HSE06 gives orthorhombic ordered ZnSe0.75Te0.25 [Pmm2] (+3.6% shear strain between [100] and [001]) a theoretical band-gap energy of 2.17 eV. r2SCANh predicts that lithium niobite (LiNbO2) has a theoretical band-gap energy of 2.39 eV. SCAN gives cubic Mg4Sc3Ag [Im-3m] a theoretical band-gap energy of 0.00 eV. BEEF-vdW predicts that orthorhombic Ca3SiO [Imma] (-3.6% uniaxial strain along [010]) has a theoretical band-gap energy of 0.00 eV. Experimentally, unstrained Ca3SiO (Imma) has a band gap of 0.87 eV (powder, diffuse reflectance). PBEsol+SOC predicts that tetragonal Mn3Ga has a theoretical band-gap energy of 0.00 eV. In experiments on it, the band gap is 0 eV (tetragonal DO22, a metal, no gap). PBEsol gives rhombohedral Ca2Pd3Si [R-3m] (+2% biaxial strain in the (11-20) plane) a theoretical band-gap energy of 0.00 eV. HSE06 predicts that beta-CoGa (+2% biaxial strain in the (111) plane) has a theoretical band-gap energy of 0.00 eV. mBEEF predicts that cotunnite-type SnCl2 [Pnma] has a theoretical band-gap energy of 3.63 eV. In the lab, SnCl2 (Pnma) shows a band gap of 3.9 eV (300 K, diffuse reflectance). mTASK predicts that orthorhombic CaTlAlS4 [Cmcm] has a theoretical band-gap energy of 1.77 eV. HISS gives cubic Cu3AsS4 [P-43m] (+2% uniaxial strain along [110], other dimensions held) (remark: doubtful) a theoretical band-gap energy of 0.94 eV. As measured, unstrained Cu3AsS4 (enargite, Pmn21) has a band gap of 1.28 eV. r2SCAN+rVV10 predicts that KTlBa2Br6 [R3] has a theoretical band-gap energy of 4.51 eV. HSE06 gives wurtzite-derived Mg2PN3 (-1% biaxial strain in the (100) plane) a theoretical band-gap energy of 5.19 eV. Experimentally, unstrained Mg2PN3 (Cmc21) has a band gap of 5.0 eV (powder, diffuse reflectance). HISS predicts that tetragonal Mo4N3 [I4/mmm] has a theoretical band-gap energy of 0.00 eV. r2SCAN predicts that hexagonal SrPdSb [P6_3/mmc] has a theoretical band-gap energy of 0.00 eV. r2SCANh gives trigonal RbNaZn2As2 [P-3m1] a theoretical band-gap energy of 1.34 eV. DD-r2SCANH gives orthorhombic RbH2I [Pmmn] a theoretical band-gap energy of 7.34 eV.